Calculations on GeSiC2 in P3m1 with GFN1-xTB (tight binding) yield a volume per atom of 11.8 Å³ per atom.
With PBE, we obtain for hexagonal Co₂PBr in #187 (-1% biaxial strain parallel to (0001)) (remark: without LO-TO splitting) a highest phonon wavenumber at q = 0 (without LO–TO splitting) of 412 cm⁻¹.
With PBE, we obtain for rhombohedral Zr₃O in #155 a formation energy of -1.40 eV/atom.
Calculations on orthorhombic Sn₃SO₆ in #63 with rev-vdW-DF2 yield a formation energy of -1.46 eV/atom.
With HSE06@PBE, we obtain for NaGaO2 in P63/mmc a calculated Eg^dir of 2.834 eV.
With PET-OMat-S+D3(BJ) (machine-learned potential), we obtain for trigonal silicon diselenide (SiSe₂) in #152 (+0.5% biaxial strain parallel to (0001)) (remark: without LO-TO splitting) a highest phonon wavenumber at q = 0 (without LO–TO splitting) of 430 cm⁻¹. Experiment gives unstrained SiSe2 (bulk chain structure of edge-sharing tetrahedra, Ibam) a highest zone-centre phonon of 515 cm⁻¹ (Raman).
Calculations on tetragonal GaAlN₂ in #123 with PBEsol yield a Voigt–Reuss–Hill shear modulus of 182.7 GPa, an E_Hill of 440.1 GPa, an elastic modulus C11 of 543.8 GPa, an elastic modulus C12 of 27.28 GPa and an elastic modulus C13 of 174.2 GPa.
With WC, we obtain for a freestanding sheet of InGaSe₂ (lattice parameters set to InGaS₂ values) a calculated band-gap energy of 1.60 eV.
With PBEsol, we obtain for rhombohedral Cd₄SnSe₄Te in #160 a formation energy of -0.46 eV/atom.
Calculations on trigonal CdZn₃SeTe₃ in #156 (under 1.5 GPa) with PBE yield a calculated Eg^dir of 0.232 eV.
With r2SCAN+D3(BJ), we obtain for trigonal Se in P3221 (at 3 GPa) a volume per atom of 23.5 Å³ per atom. When Se (P3121) at ambient pressure is measured, the volume is 27.26 Å³/atom (diffraction).
Calculations on CoNi2Pd in Cmmm with EAM (force field) yield a lowest zone-centre optic mode frequency (negative when imaginary) of 90.33 cm⁻¹.
Calculations on orthorhombic Na₉Sn₄ in #63 with PBE yield a calculated band-gap energy of 0.00 eV.
Calculations on trigonal GeTiCSn in #156 with PET-OMAD-S (machine-learned potential) yield a volume per atom of 18.2 Å³ per atom.
With HSE06, we obtain for rhombohedral GeSi₃ in #160 a calculated Eg^dir of 1.737 eV.
With PBE, we obtain for cubic Fe₄Al₁₃Si₄ in #216 a calculated lowest unoccupied minus highest occupied band energy on the Brillouin-zone sampling grid (can exceed the band gap, 0 if smaller than 0.1 eV) of 0.00 eV.
With PBE+D3(BJ), we obtain for In3GaTe2Se2 in P3m1 (+1% uniaxial strain along [1-100]) an average transverse strain of -0.245 %.
With PBEsol, we obtain for Sm-type lithium a theoretical density of 0.569 g/cm^3, a nearest-neighbor distance averaged over all atoms of 3.047 Å, an a-axis lattice constant of 3.047 Å, a c-axis lattice parameter of 22.67 Å and a shortest interatomic distance involving Li of 3.047 Å. Experimentally, it has a = 3.101, c = 22.765 Å (20 K, diffraction). Experimentally, Li (β, bcc, Im-3m) has a density of 533 kg/m³.
With PET-MAD-S 1.6 (machine-learned potential), we obtain for trigonal Cd₄S₃Te in #156 a lowest zone-centre optic mode frequency (negative when imaginary) of 28.37 cm⁻¹.
With r²SCAN, we obtain for Sn2BiNbO6 in Amm2 (remark: doubtful) a hole effective mass (harmonic mean over directions) of 0.819 m_e.
Calculations on trigonal GaAlPAs in #156 (-0.5% biaxial strain parallel to (0001)) with PBEsol yield a lowest zone-centre optic mode frequency (negative when imaginary) of 50.26 cm⁻¹.
With PBEsol, we obtain for Hf2ZrNb2N5 in Immm (+2.25% biaxial strain in the (001) plane, other dimensions held) (remark: doubtful: the k-mesh, or the interpolation on it, may be too coarse) an average DOS within approximately ±0.2 eV of the Fermi level of 0.477 states/eV per atom.
Calculations on TaW3S8 in Pmm2 (at 4 GPa) with optB88-vdW yield a calculated band-gap energy of 0.00 eV.
With PBE, we obtain for brownmillerite Sr₂In₂O₅ ([001] axis strained by -3%, remaining dimensions unchanged) a nearest-neighbor distance averaged over all atoms of 2.168 Å, a min. O–1NN distance of 2.037 Å and a longest O bond length in the first coordination shell of 2.128 Å.